Computed values

1. W2MoO9 (space group Cmmm), -2.25% biaxial strain in the (001) plane, other dimensions held: r²SCAN mean nearest-neighbour (NN) spacing 1.879 Å, shortest O–X distance (X in the first shell) 1.866 Å, longest center-to-vertex distance in the O coordination polyhedron 1.902 Å
2. Ta2MoGa (space group Fm-3m, #225): PET-MAD-S 1.6 (machine-learned potential) (remark: without LO-TO splitting) highest phonon wavenumber at q = 0 (without LO–TO splitting) 203 1/cm
3. kagome LuMn6Sn6: PBEsol E_form -0.18 eV per atom
4. FePtNi6 (space group Pmm2), +0.5% biaxial strain in the (001) plane: EAM (force field) mean atomic volume 11.2 Å^3/atom
5. BaPt5 (space group P6/mmm, #191): PBEsol DOS within ~0.2 eV of EF 0.644 states/eV per atom
6. Rb2MnTe2 (space group Ibam, #72), +3% shear, axes [001] and [100]: PBEsol (remark: doubtful) average electron effective mass 5.01 m0
7. germanium monosulfide (GeS), freestanding sheet, ε_biax = +2.4% in plane: PBE0@PBE calculated energy gap 3.25 eV
8. HfZrSe2Te2 (space group P-3m1): rev-vdW-DF2 mean atomic volume 27.4 Å^3/atom
9. BaTi3O6 (space group P4/mmm, #123), P = 3 GPa: PBEsol DOS within ~0.2 eV of EF 0.427 states/eV per atom, electron spin polarization in an energy window around EF 60.95 %, max. atomic spin moment ms 1.443 μB
10. Ti4W3IrSi8 (space group Pm, #6): PBEsol mean atomic volume 14.1 Å^3/atom
11. pyrite-type iridium oxide: optB88-vdW polycrystalline shear wave velocity 3.368 km/s, ΘD (elastic) 521.4 K
12. ordered WS0.5Se1.5 (space group P3m1, #156), [1-100] axis strained uniaxially by -0.75%: r²SCAN+D3(BJ) E_strain 0.716 meV atom⁻¹, σ_uniaxial (tensile > 0) -1.560 GPa
13. Mo4S5Se3 (space group Pm), Pm order with 25% unlike pairs: LDA (remark: doubtful: it includes the strain energy of another functional's geometry) energy measured from that of the Pm ordering with an unlike-pair fraction of 50% 4.521 meV atom⁻¹
14. anatase TiO2 (space group I41/amd): HSE03 calculated minimum direct band gap 3.649 eV; vs experiment: smallest direct gap 3.98 eV (anatase, experiment quoted from earlier work)
15. SnPtS4 (space group P3m1, #156): PBE+D3(BJ) (remark: without LO-TO splitting) highest phonon wavenumber at q = 0 (without LO–TO splitting) 353 1/cm
16. SnMgO2, sheet, on the lattice of SnCdO2: HSE06@PBE calculated energy gap 3.15 eV